RbAuO₂ (space group #63) by r2SCAN meta-GGA → computed band gap 1.95 eV
RbLiZrF₆ (space group #63) by r2SCAN meta-GGA → computed band gap 7.40 eV
β-NaVO3 (space group Pnma) by HSE06 hybrid DFT → computed band gap 4.66 eV; vs lab value: NaVO3 (C2/c): band gap 3.1 eV (powder, 295 K, diffuse reflectance)
ZrO2 (space group P-3m1) by HSE06+D3 → computed band gap 5.55 eV; vs lab value: ZrO2 (phase not stated): band gap 5.8 eV (gate oxide)
Cs₂P₂S₆ (space group #71) by HSE06 hybrid DFT → computed band gap 2.91 eV
Sr5CuF12 (space group C2/m) by r2SCAN meta-GGA → computed band gap 2.49 eV
ReB2-type manganese diboride by r2SCAN meta-GGA → computed band gap 0.00 eV; vs lab value: MnB2 (P6/mmm): band gap 0 eV (a metal, no gap)
Cs3Au3Sb2 (space group Cmcm) by HSE06 hybrid DFT → computed band gap 1.72 eV
TlCu3S2 (space group C2/m) by HSE06 hybrid DFT → computed band gap 1.14 eV
Cs₂Mn₃S₄ (space group #72) by DFT (PBE) → computed band gap 1.33 eV
BaPbAu₂Se₄ (space group #23) by r2SCAN+rVV10 → computed band gap 0.00 eV
Cs₂LiInF₆ (space group #225), start: r²SCAN by GW (G0W0@r2SCAN) → computed band gap 9.77 eV